Computed values

## Ti2ZnGa in I4/mmm
PBEsol results
bulk modulus B: 127 GPa

## orthorhombic Ba1 H4 N4 Sr3 in Imm2
PBEsol results
bulk modulus B: 46 GPa

## tetragonal Mn1 Sn1 Zn1 in P4/nmm
PBEsol results
remark: not the ground state
bulk modulus B: 97 GPa

## monoclinic B3 Ga1 P4 in Cm
r2SCAN results
bulk modulus B: 137 GPa

## triclinic Ag1 C2 F6 O6 S1 Se1 in P1
rVV10 results
bulk modulus B: 14 GPa

## tetragonal Ga4 Hf1 Sc3 Ta4 in I4mm
PBEsol results
bulk modulus B: 121 GPa

## triclinic Ca1 Ga4 O10 Pb3 in P1
MACE-MPA-0+D3(BJ) (machine-learned potential) results
bulk modulus B: 116 GPa

## orthorhombic N2 O1 Ti2 in Cmc21
GAM results
bulk modulus B: 96 GPa

## tetragonal Mo2 Nb1 in P4/nmm
PBEsol results
bulk modulus B: 244 GPa

## tetragonal Al1 Cu1 In1 Li1 Te4 in I-4
PBEsol results
bulk modulus B: 39 GPa

## hexagonal Li3P in P63/mmc
PBEsol results
bulk modulus B: 42 GPa
experimental value: bulk modulus = 30 GPa (hexagonal Na3As-type, powder, 300 K, XRD pressure-volume data)

## La3RhAl3Ge2 in P-62m
PET-MAD-S 1.6 (machine-learned potential) results
bulk modulus B: 68 GPa